Crystal, Symmetry, Theory, Remark, Result, measured
BaRhIn3, Cmmm, r2SCAN, -, field gradient Vzz (Ba) -9.26 ×10²¹ V/m²; field gradient's asymmetry (Ba) 0.05; quadrupole coupling size (Ba) 52.8 MHz; highest NQR line (Ba) 26.4 MHz; field gradient Vzz (Rh) -2.99 ×10²¹ V/m²; field gradient's asymmetry (Rh) 0.47, -
LaY2Sc2, P4/mbm, r2SCAN, -, formation energy 0.11 eV per atom, -
Nb4VMn5, P4/mmm, r2SCAN, -, nearest neighbours (V–Mn) 2.60 Å; nearest neighbours (Nb–Mn) 2.63 Å, -
IrPdZnIn, Pmmm, r2SCAN, -, width of hyperbolic range 0.00 eV; mean interband ε2 from 800 to 2500 nm 24, -
zircon TbVO4, -, r2SCAN, -, bulk modulus 143 GPa, "bulk modulus 122 GPa (zircon, powder, 300 K, high-pressure synchrotron XRD)"
NiRh2Pt5, Fmmm, r2SCAN, -, "electrons per atom (filled shells, Ni 3d) 8.7; band centre from the Fermi level (filled shells, Ni 3d) -2.14 eV; electrons per atom (filled shells, Rh 4d) 8.2; band centre from the Fermi level (filled shells, Rh 4d) -2.79 eV; electrons per atom (filled shells, Pt 5d) 8.9; band centre from the Fermi level (filled shells, Pt 5d) -3.64 eV", -
Cs2Cu2PaS4, C2/m, r2SCAN+rVV10, -, field gradient Vzz (Cs) -10.8 ×10²¹ V/m²; field gradient's asymmetry (Cs) 0.06; quadrupole coupling size (Cs) 0.899 MHz; highest NQR line (Cs) 0.193 MHz; field gradient Vzz (Cu) -1.53 ×10²¹ V/m²; field gradient's asymmetry (Cu) 0.80, -
Li3GaN2, Ia-3, r2SCAN, -, distance to the next valence band 0.00 eV, -
Y6NiSe5, C2/m, r2SCAN, -, bulk modulus 67 GPa, -
Na2LiVF6, P2_1/c, r2SCAN+U, -, net magnetic moment 0.20 μB per atom, -
SrCaCoN2, C2/m, r2SCAN, -, gap slope with pressure -26.9 meV/GPa; computed gap slope with log volume 0.97 eV; log moment slope with log volume -0.06; hydrostatic bulk modulus 35.9 GPa, -
CaMgPd, Pnma, r2SCAN, -, interband ε2 (0.5 eV) 71; interband ε2 (0.75 eV) 53; interband ε2 (1 eV) 33; interband ε2 (1.25 eV) 24; interband ε2 (1.5 eV) 22; interband ε2 (2 eV) 10, -
BaPtCd2, Cmcm, r2SCAN, -, wavelength (dip in reflectance) 400 nm; reflectance (dip in reflectance) 45 %, -
Y7Ru6Sn23, P-3m1, r2SCAN, -, states at Fermi level with spin-orbit coupling 0.37 per eV per atom, -
cubic Sr2Si, -, r2SCAN, -, elastic constant (C11) 70.1 GPa; elastic constant (C12) 11.3 GPa; elastic constant (C44) 15.1 GPa, -
B2 TaRu, Pm-3m, r2SCAN, elastically unstable, elastic constant (C11) 248 GPa; elastic constant (C12) 264 GPa; elastic constant (C44) 84.2 GPa, -